Simulation summary

When InSc3Y2As6 (space group Cm) is calculated with DFT-r2SCAN, the computed VBM–CBM gap is 0.00 eV. We ran DFT (LDA) on a sheet of SnGeS4 and found that its computed VBM–CBM gap is 0.85 eV. We ran DFT-PBE on Ta4C3N (space group Fmm2) (applied [100]–[010] shear of +2.25%) and found that its computed VBM–CBM gap is 0.00 eV. We ran HSE06@PBE on BaPS3 (space group P21/c) and found that its computed VBM–CBM gap is 4.22 eV. Measurements on it find a band gap of 4.3 eV (powder, 295 K, UV-vis diffuse reflectance). When Ge3Se2S4 (space group P-1) is calculated with HSE06@PBE, the computed VBM–CBM gap is 0.95 eV. When Zr2TiSnS8 (space group P2/m) (-0.75% uniaxial strain along [100]) is calculated with PBE+D3(BJ), the computed VBM–CBM gap is 0.00 eV. When KLaSn2O6 (space group I-42m) is calculated with HSE06@PBE, the computed VBM–CBM gap is 3.37 eV. We ran DFT-PBE on Ta2Hf (space group Fd-3m) and found that its computed VBM–CBM gap is 0.00 eV. When LiGaO2 (space group P63/mmc) is calculated with DFT-PBE, the computed VBM–CBM gap is 2.68 eV. In experiments on LiGaO2 (Pna21), the band gap is 5.6 eV (powder, optical band gap). We ran optB86b-vdW on Hf2SiN4 (space group I-42d) and found that its computed VBM–CBM gap is 1.56 eV. When tetrabromosilane (space group P21/c) ((100) in-plane biaxial strain of +1.5%) is calculated with HSE06@PBE, the computed VBM–CBM gap is 5.33 eV. We ran DFT-PBEsol on cubic barium titanium oxide (uniaxial [110] strain of -2.4%) and found that its computed VBM–CBM gap is 1.63 eV. When unstrained BaTiO3 (Pm-3m) is measured, the band gap is 3.41 eV (thermal gap from high-temperature equilibrium conductivity (above 600 C), conductivity minimum vs PO2). We ran MS2 on AuKSeO6 (space group P312) (at 8 GPa) and found that its computed VBM–CBM gap is 2.00 eV. We ran DFT-PBEsol on a sheet of Ta2PdS3Se3 (uniaxial ΔL/L0 = +2.4% along the in-plane direction orthogonal to a shortest lattice vector) and found that its computed VBM–CBM gap is 0.00 eV. We ran PBE0@PBE on carbon (space group P43212) and found that its computed VBM–CBM gap is 6.96 eV. In the lab, C (diamond, Fd-3m) shows a band gap of 5.33 eV (indirect). We ran r2SCANh+SOC on thorium oxide (space group Fm-3m) and found that its computed VBM–CBM gap is 5.81 eV. Experimentally, it has a band gap of 5.4 eV (fluorite (cubic), single crystal, spectroscopic ellipsometry). When titania-II (uniaxial [010] strain of -2%) is calculated with DFT (LDA), the computed VBM–CBM gap is 2.46 eV. When TiO2 (Pbcn) is measured, the band gap is 3.18 eV (powder, nanostructure, valence-loss EELS and UV-VIS diffuse reflectance). When Co3Rh (space group Cmmm) (under biaxial strain of +1.6% in the (010) plane, other dimensions fixed) is calculated with DFT-PBE, the computed VBM–CBM gap is 0.00 eV. We ran DFT-PBE on Ru2TaPt (space group Fm-3m) (using the TiTaRu2 cell parameters) and found that its computed VBM–CBM gap is 0.00 eV. We ran GW (G0W0@PBE) on Hf2SrBaO6 (space group P4/mmm) (at 12 GPa) and found that its computed VBM–CBM gap is 5.33 eV. We ran DFT-PBEsol on K2Au2Zr2PN3 (space group Fmm2) and found that its computed VBM–CBM gap is 0.42 eV. We ran HSE06@PBE on cubic ZrO2 (space group Fm-3m) (at 7.5 GPa) and found that its computed VBM–CBM gap is 5.41 eV. As measured, ZrO2 (cubic fluorite, Fm-3m) at ambient pressure has a band gap of 5.8 eV (indirect). We ran GW (G0W0@PBEsol) on B2 rubidium chloride ((110) in-plane biaxial strain of +2.4%) and found that its computed VBM–CBM gap is 7.50 eV. Experiment gives unstrained RbCl (Fm-3m) a band gap of 8.3 eV. We ran SCAN on Hf3Zr3N8 (space group R-3m) and found that its computed VBM–CBM gap is 1.05 eV. We ran HSE06@PBE on Ge5SiN8 (space group R-3m) and found that its computed VBM–CBM gap is 3.40 eV. We ran HSE06@PBE on Ga3Al2Sb5 (space group C2) and found that its computed VBM–CBM gap is 1.20 eV. In experiments on Al0.4Ga0.6Sb (alloy, F-43m), the band gap is 1.16 eV (300 K, cast ingot, p-type 8.6e17 to 2.8e18 cm-3, optical). When NbTaC (space group P3m1) ((10-10) in-plane biaxial strain of +3%) is calculated with DFT (LDA), the computed VBM–CBM gap is 0.00 eV. We ran DFT-HSE06 on MnCl2 (space group C2/m) (-2% biaxial strain in the (001) plane) and found that its computed VBM–CBM gap is 4.71 eV. When hexagonal lanthanum(III) chloride (under biaxial strain of -2.4% in the (0001) plane, other dimensions fixed) is calculated with HSE06@PBE, the computed VBM–CBM gap is 6.87 eV. In the lab, unstrained LaCl3 (P63/m) shows an optical gap of 6.53 eV (10 K, luminescence excitation spectrum). We ran GW (G0W0@PBE) on MgCdF4 (space group Cmmm) (+3% biaxial strain in the (010) plane) and found that its computed VBM–CBM gap is 7.30 eV. We ran HSE06@PBE on B2NP (space group P-6m2) and found that its computed VBM–CBM gap is 0.68 eV. We ran rev-vdW-DF2 on gold monochloride (space group I4/mmm) and found that its computed VBM–CBM gap is 0.00 eV.